Computed values

rhombohedral Zr-Ta-Nb compound Zr3TaNb8 [R3m, #160], (10-10) biaxial strain, ε = +1% by hybrid DFT (HSE06) => average DOS within approximately ±0.4 eV of the Fermi level 1.271 states/eV per atom, strain-induced change in total energy 0.994 meV atom⁻¹, average in-plane stress (tensile positive) 0.919 GPa
Ne [Im-3m] by PET-MAD-S 1.6+D3(BJ) (machine-learned potential) => atomic volume 17.0 Å3/atom
A15 Nb3Sn [Pm-3n] by DFT (PBEsol) => atomic volume 18.2 Å3/atom [lab value: volume = 18.64 Å³/atom (diffraction)]
scheelite-type calcium molybdenum oxide by PET-MAD-S 1.6 (machine-learned potential) => bulk modulus 84 GPa [lab value: bulk modulus = 82 GPa (high-pressure X-ray diffraction)]
monoclinic La4IrSeS2 [P2/m, #10], under uniaxial strain of +2.4% in the [001] direction by mTASK => average DOS within approximately ±0.2 eV of the Fermi level 0.487 states/eV per atom
rhombohedral C3H12AlN [R3m, #160], under an applied pressure of 1 GPa by HSE06+D3 (remark: doubtful: two programs disagree under rVV10) => electron effective mass m* 1.66 m0
orthorhombic titanium niobium silicide TiNbSi4 [F222, #22], under uniaxial strain of -2.4% in the [010] direction by DFT (PBEsol) => average DOS within approximately ±0.2 eV of the Fermi level 0.257 states/eV per atom, strain-induced change in total energy 9.157 meV atom⁻¹, applied uniaxial stress (σ > 0 for tension) -8.669 GPa
monoclinic nickel tungsten oxide (NiWO4) [P2/c, #13] by vdW-DF2 => maximum local spin moment 1.572 Bohr magnetons, median photon energy hν for optical transitions 4.229 eV [lab value: ordered moment = 2.25 μB (for Ni, by neutron diffraction, on a single crystal)]
monoclinic Fe-Pt-Ni compound FePt2Ni4 [C2/m, #12] by DFT (r2SCAN) => net spin moment 0.99 Bohr magnetons per atom
Cd6S2Se3Te [Pm] by HSE06@PBE => calculated minimum direct energy gap 1.078 eV
tetragonal Ag-Au compound Ag5Au2 [I4/mmm, #139], (100) biaxial strain, ε = +2% by DFT (LDA) (remark: doubtful: the k-mesh, or the interpolation on it, may be too coarse) => average DOS within approximately ±0.2 eV of the Fermi level 0.253 states/eV per atom
Cs2PbCl4 [C2/m] by WC (remark: without LO-TO splitting) => ω_max(Γ) 202 cm-1